Calculated properties

Ta3Ag [P2/m]
functional: DFT-PBEsol
formation enthalpy: 0.2 eV atom⁻¹

Zr2VRu3Si3 [Amm2]
functional: DFT-PBEsol
cell volume per atom: 15 Å³ per atom

tetragonal SnSi₄C₅ [I4̄m2], at p = 15 GPa
functional: HSEsol
calculated Eg: 1.9 eV

tetragonal platinum digermanide (PtGe₂) [I4/mmm]
functional: vdW-DF-cx
remark: doubtful: it includes the strain energy of another functional's geometry
formation enthalpy: 0.0 eV atom⁻¹

tetragonal SnTiBa₂O₆ [P4/mmm], fixed Sr₂TiSnO₆ cell
functional: HSEsol
calculated Eg: 3.4 eV

rhombohedral GeSi₇ [R3], sheared by +3.38% between the [11̄00] and [0001] axes
functional: DFT (LDA)
D(E) averaged from about 0.2 eV below to about 0.2 eV above EF: 0.113 states/eV per atom
ΔE vs. the undeformed cell: 4.327 meV per atom
shear stress: 2.259 GPa

LiI [P63mc]
functional: DFT-PBEsol
mh* (harmonic average over directions): 0.895 m₀

trigonal GeSi₅C₆ [P3m1]
functional: PET-OMat-S (machine-learned potential)
cell volume per atom: 11 Å³ per atom

orthorhombic Hf₂PbBaO₆ [Pmm2]
functional: DFT-PBEsol
cell volume per atom: 14 Å³ per atom

orthorhombic AuN₂ [Fmmm], fixed AuO₂ cell
functional: r²SCAN+rVV10
D(E) averaged from about 0.2 eV below to about 0.2 eV above EF: 0.686 states/eV per atom
Fermi velocity averaged over the Fermi surface: 3.481 10⁵ m/s

rock-salt TaC [Fm-3m]
functional: DFT (LDA)
D(E) averaged from about 0.2 eV below to about 0.2 eV above EF: 0.310 states/eV per atom
Fermi velocity averaged over the Fermi surface: 9.666 10⁵ m/s

monoclinic Zn₃CdO₄ [Pm]
functional: DFT-PBE
unit-cell parameter a: 5.452 Å
lattice parameter b: 3.356 Å
unit cell dimension c: 5.889 Å
crystal density: 5.742 g/cm³
mean nearest-neighbour (NN) spacing: 2.021 Å
β (conventional cell): 90.37 deg

β1-ZnNi
functional: DFT-PBE
unit-cell parameter a: 2.716 Å
unit cell dimension c: 3.280 Å
crystal density: 8.512 g/cm³
mean nearest-neighbour (NN) spacing: 2.526 Å
minimum first-shell distance around Zn: 2.526 Å
longest Zn–neighbour distance in the first coordination sphere: 2.716 Å
expt.: a = 2.751, c = 3.211 Å (tetragonal)

monoclinic SnGeSiN₄ [Pm], [100] axis strained uniaxially by +1%
functional: PBE+D3(BJ)
remark: doubtful
mh* (harmonic average over directions): 2.782 m₀

tetragonal TaTiO₄ [P4̄2₁m], biaxial ε∥ = -0.75%, (001) plane
functional: hybrid DFT (HSE06)
maximum atom-resolved spin moment: 0.860 μ_B

tetragonal TaSbSe₅ [I4mm]
functional: DFT-PBEsol
formation enthalpy: 0.1 eV atom⁻¹

Ba2CaTi3O9 [Amm2], -1.5% biaxial strain in the (001) plane
functional: MACE-MPA-0+D3(BJ) (machine-learned potential)
ΔE vs. the undeformed cell: 6.364 meV per atom
average in-plane normal stress (+ tensile, − compressive): -5.553 GPa

rhombohedral AgScF₄ [R3̄m]
functional: PW91
remark: doubtful: it includes the strain energy of another functional's geometry
formation enthalpy: -2.9 eV atom⁻¹

trigonal InScGeS [P3m1]
functional: vdW-DF-cx
cell volume per atom: 25 Å³ per atom

trigonal ZrHf₂S₆ [P3̄m1], (0001)-plane biaxial strain: -2.25%, cell clamped out of plane
functional: HSE06@PBE
calculated Eg: 1.5 eV

monoclinic Al₆Cu₂Ir [P2/m]
functional: DFT (r2SCAN)
cell volume per atom: 16 Å³ per atom

monoclinic Ga₄ScYN₆ [Cm], (100)-plane biaxial strain: +1.6%, cell clamped out of plane
functional: DFT (LDA)
calculated lowest direct bandgap: 2.622 eV

monoclinic Mo₂WTiSe₆Te₂ [Cm], biaxial ε∥ = +0.5%, (100) plane
functional: PBE+D3(BJ)
D(E) averaged from about 0.4 eV below to about 0.4 eV above EF: 0.366 states/eV per atom
ΔE vs. the undeformed cell: 0.468 meV per atom
average in-plane normal stress (+ tensile, − compressive): 0.840 GPa

tetragonal NiCo₅Ti₄ [P4/mmm], [100] axis strained uniaxially by +2.4%
functional: DFT-PBE
cell volume per atom: 13 Å³ per atom

monoclinic ZnHg₂Te₃ [C2]
functional: PET-OMat-S+D3(BJ) (machine-learned potential)
cell volume per atom: 29 Å³ per atom

tetragonal Zr₂SnPbO₆ [P4/mmm]
functional: HSE06@PBE
calculated lowest direct bandgap: 3.052 eV

HfTiTaN3 [P3m1]
functional: PET-OMAD-S (machine-learned potential)
stiffness matrix element C44: 196.5 GPa
Poisson's ratio νH in the Hill approximation: 0.292
polycrystalline longitudinal sound velocity: 6.217 km s⁻¹
isotropic aggregate VS: 3.369 km s⁻¹
elastic-constant Debye temperature TD: 513.0 K

CoF2 [P42/mnm]
functional: PBE+U
remark: not the ground state
maximum atom-resolved spin moment: 2.756 μ_B
expt.: ordered moment = 2.57 μB (rutile, powder, for Co, neutron diffraction)

Bi₃SbS₆, freestanding sheet
functional: DFT (r2SCAN)
remark: doubtful
electron affinity (EA): 5.2 eV

trigonal Al₂LaGe₂ [P3̄m1]
functional: PET-OMat-S (machine-learned potential)
cell volume per atom: 23 Å³ per atom
expt.: volume = 22.43 Å³/atom (diffraction)

alpha-tin monoselenide [Pnma], sheared by +2.25% between the [001] and [100] axes
functional: hybrid DFT (HSE06)
calculated lowest direct bandgap: 1.145 eV
expt.: unstrained SnSe (orthorhombic layered Pmcn, Pnma): smallest direct gap = 1.05 eV (300 K, polarised white-light reflection/transmission)

AlB3N4 [R3m], at 3 GPa
functional: DFT-PBE
static dielectric constant κ: 9